DFT results

## Ba₂LaCu₂NbO₈ (space group P4/mmm)
PBEsol results
remark: doubtful
electronic DOS in a window of about ±0.4 eV centered on the Fermi energy: 0.163 states/eV per atom

## MgZn2S3 (space group Cc), +5.4% shear strain between [001] and [010]
PBEsol results
calculated direct gap Eg,dir: 2.294 eV

## ReSn2S3Se3 (space group P3m1)
rev-vdW-DF2 results
mean atomic volume: 22.8 A^3/atom

## Zn₄S₂SeTe (space group P3m1), +1.5% [0001] uniaxial strain
PET-OMat-S (machine-learned potential) results
mean atomic volume: 23.5 A^3/atom

## PbSn (space group I4̄m2), pressurized to 1 GPa
LDA results
electronic DOS in a window of about ±0.2 eV centered on the Fermi energy: 0.569 states/eV per atom
average electron speed at the Fermi level: 11.72 10⁵ m/s

## ordered Ge₀.₅Si₂.₅N₄ (space group Pm)
PBEsol results
static εr: 8.5

## LiCo₃Fe₃Ge₄ (space group R3m), +1% biaxial strain parallel to (112̄0), zero out-of-plane strain
PBE results
average nearest-neighbor distance: 2.435 Å
minimum distance from Ge to its nearest neighbors: 2.405 Å
maximum first-shell bond length around germanium: 2.586 Å

## NiAs-type chromium monotelluride, +2% [112̄0] uniaxial strain
r2SCAN results
mean atomic volume: 23.9 A^3/atom
measured: unstrained CrTe (P63/mmc): volume = 21.31 Å³/atom (diffraction)

## hcp Al (space group P63/mmc)
PBEsol results
Debye temperature from elastic constants: 380.6 K
measured: Al (Fm-3m): Debye temperature = 426 K (calorimetric, limit T to 0 K)

## SnBi4Te7 (space group P-3m1), -1.5% biaxial strain in the (0001) plane
GFN1-xTB (tight binding) results
mean atomic volume: 29.2 A^3/atom

## Mg2GeZnO4 (space group R3m)
SevenNet-l3i5 (machine-learned potential) results
mean atomic volume: 10.6 A^3/atom

## ordered Sr₀.₅Ca₀.₅O (space group R3̄m)
r2SCAN results
reciprocal of the direction-averaged inverse hole effective mass: 0.888 mₑ

## rock-salt LaS (space group Fm-3m)
optB88-vdW results
mean atomic volume: 25.8 A^3/atom
measured: volume = 25.08 Å³/atom (diffraction)

## ordered Zn₁.₅Cd₁.₅Sb₂ (space group P4̄2m), pressurized to 6 GPa
SCAN results
electronic DOS in a window of about ±0.2 eV centered on the Fermi energy: 0.216 states/eV per atom

## ordered Si₀.₅Ge₀.₅ (space group P3̄m1)
r2SCAN results
mean atomic volume: 21.3 A^3/atom

## Li₃Cu₂Zn₃ (space group P4mm)
LDA results
remark: doubtful: it includes the strain energy of another functional's geometry
E_f: -0.03 eV per atom